DFT results

Q: What does DFT-r2SCAN give for GaAl$_{5}$Sb$_{6}$ (space group P3m1) (remark: doubtful: it includes the strain energy of another functional's geometry)?
A: The formation enthalpy is -0.27 eV/atom.

Task: estimate the PET-OMAD-S (machine-learned potential) result for Nb$_{2}$Mo (space group Fmmm).
Answer: formation enthalpy -0.04 eV/atom

Q: What does PET-OMAD-S (machine-learned potential) give for In$_{5}$Ga$_{3}$P$_{3}$Sb$_{5}$ (space group Pm)?
A: The G$_{Hill}$ is 22.61 GPa, the E$_{Hill}$ is 59.04 GPa, the ν$_{H}$ is 0.305, the estimated Vickers hardness (empirical correlation) is 3.415 GPa, the polycrystalline longitudinal sound velocity is 3.873 km/s and the isotropic aggregate V$_{S}$ is 2.050 km/s.

Task: estimate the r2SCAN+D3(BJ)-ATM result for orthorhombic Sr2CdWO6 (space group Pmmn) (remark: doubtful: it includes the strain energy of another functional's geometry).
Answer: formation enthalpy -2.60 eV/atom

Q: What does PW91 give for SnCSi6 (space group R3m) (+1.5% biaxial strain in the (0001) plane, other dimensions held) (remark: doubtful)?
A: The DOS within ~0.2 eV of E$_{F}$ is 0.083 states/eV per atom.

Task: estimate the DFT-PBE result for Li$_{4}$SrTe$_{2}$Br$_{2}$ (space group P4/mmm).
Answer: bulk modulus K 19 GPa

Task: estimate the DFT-r2SCAN result for perovskite KNiF$_{3}$ ((001) in-plane biaxial strain of +0.75%) (remark: not the ground state; without LO-TO splitting).
Answer: highest-frequency Γ mode without LO–TO splitting 453 cm^-1
Experiment gives unstrained KNiF3 (Pm-3m) a highest zone-centre phonon of 448 cm⁻¹ (at room temperature, by infrared reflectivity).

Q: What does PBE+D3 give for rock-salt NaCl (uniaxial strain ε = -1.5% along [111])?
A: The computed E$_{gap}$ is 5.04 eV.
Measurements on unstrained NaCl (Fm-3m) find a band gap of 9.0 eV.

Task: estimate the PET-OMAD-S (machine-learned potential) result for GeSi$_{2}$N$_{4}$ (space group P2$_{1}$/m) (at 15 GPa).
Answer: V/N 10.4 Å^3/atom

Q: What does PBEsol+U give for MgHgSe$_{2}$ (space group R3m) (at 4.5 GPa)?
A: The V/N is 25.5 Å^3/atom.

Task: estimate the PET-OMAD-S (machine-learned potential) result for InGa$_{3}$Sb$_{4}$ (space group Pmm2).
Answer: G$_{Hill}$ 24.17 GPa, E$_{Hill}$ 61.80 GPa, ν$_{H}$ 0.279, estimated Vickers hardness (empirical correlation) 3.649 GPa, polycrystalline longitudinal sound velocity 3.743 km/s and isotropic aggregate V$_{S}$ 2.074 km/s

Q: What does DFT-PBEsol give for CoAg (space group P3m1) (in the ferromagnetic phase)?
A: The DOS within ~0.2 eV of E$_{F}$ is 0.589 states/eV per atom, the ⟨v$_{F}$⟩ is 4.689 10⁵ m/s, the spin polarization P close to the Fermi level is -48.43 % and the largest on-site spin moment is 1.689 μ_B.